Computed values

| formula | space group | system | theory | volume [Å3/atom] | expt. |
|---|---|---|---|---|---|
| GdF3 | Pnma | - | r2SCAN | 12.6 | - |
| WMoPt2 | Pmm2, #25 | spin-restricted | r2SCAN | 15.2 | - |
| LiV4O5 | I4/m, #87 | - | r2SCAN | 9.3 | - |
| U2MoB6 | Pbam | - | r2SCAN | 10.9 | - |
| Mg3ZrTaN5 | Cm, #8 | - | r2SCAN | 10.8 | - |
| LiCr5S8 | C2/m, #12 | - | r2SCAN | 16.7 | - |
| CaLaAl4 | F-43m, #216 | - | r2SCAN | 21.9 | - |
| KNb4O6 | P4/mmm, #123 | - | PBE | 13.1 | volume = 12.86 Å³/atom (diffraction) |
| Ti5BiSb4 | P-3m1, #164 | - | r2SCAN | 22.4 | - |
| Ag3SbS4 | P-43m, #215 | - | r2SCAN | 24.2 | - |
| Mn2Fe6O11 | P1, #1 | - | r2SCAN+rVV10 | 10.3 | - |
| Mn3B | P6322, #182 | - | r2SCAN | 12.4 | - |
| cesium trichlorovanadate(II) | P63/mmc, #194 | - | r2SCAN+rVV10 | 26.5 | volume = 27.28 Å³/atom (diffraction) |
| Ni2Mn3V3O12 | R3, #146 | - | r2SCAN+rVV10 | 9.7 | - |
| Cs2V4O11 | C2/m, #12 | spin-restricted | r2SCAN+U | 26.2 | - |
| RbInCrF4 | Cm, #8 | - | r2SCAN+U | 20.1 | - |
| 9R-barium ruthenium trioxide | - | - | r2SCAN | 13.8 | volume = 13.78 Å³/atom (diffraction) |
| Zr6AgAu | Pm-3, #200 | - | r2SCAN | 21.1 | - |
| Fe4Co3Si | Im-3m, #229 | - | r2SCAN | 11.4 | - |
| Li2Ti3Al5 | P4/mmm, #123 | - | r2SCAN | 15.5 | - |
| BiSnBr2 | P-3m1 | - | vdW-DF-cx | 34.5 | - |
| Cs2CoO3 | C2, #5 | - | r2SCAN+U | 24.5 | - |
| Tl3AsI6 | Fm-3m, #225 | - | r2SCAN+rVV10 | 42.4 | - |
| Li3Al2 | R-3m, #166 | - | r2SCAN | 16.2 | - |